beta′-MoO3 (P21/c), neutral O interstitial, 32-atom cell
functional: r²SCAN
computed largest Eg near the Fermi energy: 1.278 eV
computed E_LUMO − E_HOMO: 1.278 eV
experiment: undoped MoO3 (orthorhombic alpha-MoO3, Pnma): band gap 3.2 eV

triclinic InGaAlSb3 (P1)
functional: HSE06@PBE
computed largest Eg near the Fermi energy: 0.772 eV
computed E_LUMO − E_HOMO: 0.772 eV

Pt4SSe7, ultrathin sheet
functional: PBE
computed largest Eg near the Fermi energy: 1.411 eV
computed E_LUMO − E_HOMO: 1.411 eV

phenacite-type germanium(IV) nitride, sulfur-for-nitrogen substitution (site 2 of 2), 6.25% S
functional: RPBE
computed largest Eg near the Fermi energy: 1.344 eV
computed E_LUMO − E_HOMO: 0.000 eV

monoclinic Hf2Si3C5 (Cm), vanadium-for-hafnium substitution (site 1 of 2), 1 in 6
functional: HSE06
computed largest Eg near the Fermi energy: 0.269 eV
computed E_LUMO − E_HOMO: 0.000 eV
net μ_spin per cell: 1 μ_B
maximum local spin moment: 0.582 μ_B

triclinic Na4SnO3 (P1), neutral oxygen vacancy (site 2 of 3), 32-atom cell
functional: HSE06@PBE
computed largest Eg near the Fermi energy: 1.476 eV
computed E_LUMO − E_HOMO: 0.966 eV

monoclinic silicon diselenide (P21/c), chlorine-for-selenium substitution (site 1 of 4), 6.25% Cl
functional: HSE06@PBE
computed largest Eg near the Fermi energy: 1.489 eV
computed E_LUMO − E_HOMO: 1.489 eV
net μ_spin per cell: 1 μ_B
maximum local spin moment: 0.230 μ_B
experiment: undoped SiSe2 (phase not stated): band gap 2.4 eV

hexagonal Mg2LaTe3F (P-6m2), under +1.6% of biaxial strain in the (0001) plane (on the ordered crystal's own axes)
functional: TPSS
computed largest Eg near the Fermi energy: 1.462 eV
computed E_LUMO − E_HOMO: 1.462 eV

monoclinic In4Ga3AlN8 (Cm), neutral nitrogen vacancy (site 2 of 8), 32-atom cell
functional: HSE06
computed largest Eg near the Fermi energy: 1.692 eV
net μ_spin per cell: 1 μ_B
maximum local spin moment: 0.070 μ_B

rhombohedral Ge2Si3 (R3m)
functional: PBE
computed largest Eg near the Fermi energy: 0.571 eV
computed E_LUMO − E_HOMO: 0.571 eV

SrC2-II (C2/c), neutral Sr interstitial, 24-atom cell
functional: r²SCAN
computed largest Eg near the Fermi energy: 2.716 eV
computed E_LUMO − E_HOMO: 0.000 eV

rhombohedral GaBAsSb (R3m), neutral antimony vacancy, 28-atom cell
functional: PBEsol
remark: doubtful
computed largest Eg near the Fermi energy: 0.570 eV

tetragonal Ga2MoO6 (P42/mnm), cadmium-for-gallium substitution, 1 in 8
functional: PBE
computed largest Eg near the Fermi energy: 0.923 eV
computed E_LUMO − E_HOMO: 0.000 eV

monoclinic InGa2Al3N6 (Cm), neutral gallium vacancy (site 1 of 2), 36-atom cell
functional: PBE0@PBE
computed largest Eg near the Fermi energy: 1.131 eV
computed E_LUMO − E_HOMO: 0.927 eV
net μ_spin per cell: 3 μ_B
maximum local spin moment: 0.227 μ_B

GeSi2N4 (P21/m), neutral Si interstitial, 28-atom cell
functional: PBEsol
computed largest Eg near the Fermi energy: 1.277 eV
computed E_LUMO − E_HOMO: 1.181 eV

rhombohedral ScInAl2O6 (R3), yttrium-for-scandium substitution, 1 in 4
functional: HSE06+D3(BJ)
computed largest Eg near the Fermi energy: 4.869 eV
computed E_LUMO − E_HOMO: 4.869 eV

Mg3CdZn2O6 (P3m1)
functional: PBE0@PBE
computed largest Eg near the Fermi energy: 2.712 eV
computed E_LUMO − E_HOMO: 2.712 eV

SiO2 (P6322), neutral O vacancy (site 2 of 2), 36-atom cell
functional: HSE06@PBE
computed largest Eg near the Fermi energy: 6.805 eV
computed E_LUMO − E_HOMO: 6.805 eV
experiment: undoped SiO2 (quartz, P3121): band gap 9.0 eV (approximate)

O3-type sodium cobalt oxide
functional: PBE
computed largest Eg near the Fermi energy: 1.014 eV
computed E_LUMO − E_HOMO: 1.014 eV

trigonal InGa5N6 (P3m1), neutral gallium vacancy (site 2 of 5), 36-atom cell
functional: PBE
remark: doubtful: the moment doesn't fit the electron count, so bands are partly filled on this k-mesh
computed largest Eg near the Fermi energy: 0.214 eV
computed E_LUMO − E_HOMO: 0.000 eV

monoclinic Ge2SiN4 (Cc), neutral germanium antisite on the silicon site, 28-atom cell
functional: HSE06@PBE
computed largest Eg near the Fermi energy: 4.069 eV
computed E_LUMO − E_HOMO: 4.069 eV

tetragonal GeSi5N8 (I-4), gallium-for-silicon substitution (site 1 of 2), 1 in 10
functional: GFN1-xTB (tight binding)
computed largest Eg near the Fermi energy: 3.489 eV
computed E_LUMO − E_HOMO: 0.000 eV

2H-WSe2 (P63/mmc)
functional: GFN1-xTB (tight binding)
computed largest Eg near the Fermi energy: 1.354 eV
computed E_LUMO − E_HOMO: 1.354 eV
experiment: band gap 1.2 eV (indirect)

Ga2CS (R3m), Ge substituting for Ga (3-fold site), 1 in 14
functional: PBEsol
computed largest Eg near the Fermi energy: 0.807 eV
computed E_LUMO − E_HOMO: 0.000 eV

spinel CdIn2O4 (Fd-3m)
functional: HSE06@PBE
computed largest Eg near the Fermi energy: 2.306 eV
computed E_LUMO − E_HOMO: 2.306 eV

monoclinic B3N2P (Cm)
functional: HSE06@PBE
computed largest Eg near the Fermi energy: 2.006 eV
computed E_LUMO − E_HOMO: 2.006 eV

rhombohedral ScInN2 (R-3m)
functional: revPBE
computed largest Eg near the Fermi energy: 1.885 eV
computed E_LUMO − E_HOMO: 1.885 eV

monoclinic HfSn3O8 (P2/m), neutral interstitial lithium, 24-atom cell
functional: MS2
computed largest Eg near the Fermi energy: 1.654 eV
computed E_LUMO − E_HOMO: 0.000 eV

alpha-silicon nitride, oxygen-for-nitrogen substitution (site 1 of 4), 1 in 16
functional: PBE+D3(BJ)
computed largest Eg near the Fermi energy: 2.420 eV
computed E_LUMO − E_HOMO: 0.755 eV
experiment: undoped Si3N4 (P31c): optical gap 5.6 eV (powder, diffuse reflectance edge)

rhombohedral HgZnSeTe (R3m)
functional: HSE06
computed largest Eg near the Fermi energy: 0.738 eV
computed E_LUMO − E_HOMO: 0.738 eV

ringwoodite (magnesium orthosilicate), neutral interstitial fluorine, 28-atom cell
functional: HSE06@PBE
remark: doubtful
computed largest Eg near the Fermi energy: 3.535 eV
experiment: undoped Mg2SiO4 (forsterite, Pnma): band gap 7.8 eV

monoclinic Pb2Cd2SSe3 (Pm)
functional: PW91
computed largest Eg near the Fermi energy: 0.502 eV
computed E_LUMO − E_HOMO: 0.502 eV